DFT results

At the r2SCAN level, Ni6YGe6 (P6/mmm) shows an atomic volume of 14 Å3/atom.
According to r2SCAN+rVV10, AlCsTe2 (C2/c) has a G of 6 GPa and an elastic modulus of 17 GPa.
At the r2SCAN level, the (0001) surface of Li2AgSc3S6 (P31m) (remark: perhaps lowered by a distortion) shows a γ_surf of 0.5 J/m².
According to r2SCAN, harmonic, Y2TeO6 (P4_2/mnm) has a r2SCAN frequency of the lowest optical mode at Γ (negative values denote imaginary frequencies) of 73 cm-1, a max. phonon frequency at q = 0 (r2SCAN, without NAC) of 759 cm-1, a softest cell-doubling zone-boundary phonon in r2SCAN (imaginary frequencies given as negative) of -27 cm-1, a phonon ω_min (r2SCAN, negative if imaginary, else 0) of -27 cm-1 and a highest frequency in the r²SCAN phonon dispersion of 759 cm-1.
According to PBEsol, Cu4Ir2Cs2P5 (I4/mmm) has a magnetization M of 0.0 μB/atom.
At the r2SCAN+rVV10 level, Zn7MgSe8 (F-43m) shows a calculated VBM–CBM gap of 2.0 eV.
According to r2SCAN+rVV10, BiBO (BiB3O6) (Pca2_1) has an atomic volume of 9 Å3/atom. In the lab, BiB3O6 (C2) shows a volume of 11.13 Å³/atom (diffraction).
At the r2SCAN level, V5S9 (C2/m) shows an atomic volume of 18 Å3/atom.
According to the study of adsorption in HSE06 (starting from r2SCAN+rVV10's structures), the (100) surface of thiospinel CuIr2S4 (Fd-3m) (remark: on one of two sides that nearly tie) has a sulfur adsorption energy calculated with the HSE06 hybrid functional of 0.08 eV and an E_ads(H) − E_ads(S) (HSE06) of -1.20 eV.
According to r2SCAN, Fe4AlSi (P3m1) has a D_calc of 6.62 g/cm³, a signed distance to the hull of all other phases (positive above) of 83 meV atom⁻¹, an energy of cohesion of 4.64 eV atom⁻¹ and a D(EF) of 0.76 per eV per atom.
At the r2SCAN+rVV10 level, GdIn7Se20 (P21) (remark: the magnetic order is undecided) shows a magnetization M of 0.2 μB/atom.
At the LDA level, ZnBe2Ca2SrSi3(112) surface (Cmcm) shows a γ_surf of 1.2 J/m².